Simulation summary

TlSe-type thallium indium sulfide by WC -> calculated smallest direct gap 0.728 eV [lab value: TlInS2 (monoclinic layered, C2/c): smallest direct gap 2.28 eV (300 K, optical measurements)]
half-Heusler titanium cobalt antimonide, +2.4% biaxial strain parallel to (001), zero out-of-plane strain by DFT-LDA -> calculated smallest direct gap 1.655 eV
3C-carborundum, ε_[111] = +3%, uniaxial by HSE06 hybrid DFT -> calculated smallest direct gap 5.504 eV [lab value: unstrained SiC (3C, F-43m): smallest direct gap 6.0 eV (298 K)]
antifluorite dirubidium sulfide by HSE03 -> calculated smallest direct gap 3.241 eV
ordered AlP$_{0.5}$Sb$_{0.5}$ (space group P$\bar{4}$m2), ε_[110] = -1.2%, uniaxial by PBE0 -> calculated smallest direct gap 1.859 eV
Li$_{2}$PdO$_{2}$ (lithium palladium oxide) (space group Immm), ε_[010] = -1.5%, uniaxial by PBE0@PBE -> calculated smallest direct gap 4.456 eV
TiSiC$_{2}$ (space group P3m1), ε_[11$\bar{2}$0] = +0.75%, uniaxial by DFT-LDA (remark: doubtful: the k-points may have missed a band edge, or a crossing of bands) -> calculated smallest direct gap 1.020 eV
ordered Mg$_{0.5}$Cd$_{0.5}$S (space group P3m1) by DFT-LDA -> calculated smallest direct gap 1.863 eV
zircon-type lutetium vanadate (space group I4$_{1}$/amd), at a pressure of 6 GPa by HSE06 hybrid DFT -> calculated smallest direct gap 4.499 eV [lab value: LuVO4 (I41/amd): optical gap 3.76 eV (at an unstated temperature, by optical absorption, on a single crystal)]
rocksalt rubidium bromide, at a pressure of 1.5 GPa by GW (G0W0@PBE) -> calculated smallest direct gap 6.964 eV [lab value: RbBr (NaCl structure, Fm-3m) at ambient pressure: band gap 7.2 eV]
dilithium oxide (space group Fm$\bar{3}$m), +2.4% equibiaxial strain in (111) by GW (G0W0@PBEsol) -> calculated smallest direct gap 7.475 eV
MgSO4 (space group I-4) by GLLB-SC -> calculated smallest direct gap 10.64 eV
cubic potassium tantalum oxide, at a pressure of 15 GPa by HSE06@PBE -> calculated smallest direct gap 4.649 eV [lab value: KTaO3 (Pm-3m) at ambient pressure: smallest direct gap 4.15 eV (295 K, spectroscopic ellipsometry)]
SiSn (space group P-6m2) by GGA-PBEsol (remark: doubtful: the gap is so narrow that the bands may be crossed or inverted) -> calculated smallest direct gap 0.103 eV
lime (calcia), ε_[111] = +0.8%, uniaxial by GGA-PBE -> calculated smallest direct gap 4.059 eV [lab value: unstrained CaO (NaCl type, Fm-3m): smallest direct gap 6.88 eV (single crystal, 2 K, direct gap at X point)]
RbYS$_{2}$ (rubidium yttrium sulfide) (space group R$\bar{3}$m) by HSE06@PBE -> calculated smallest direct gap 4.051 eV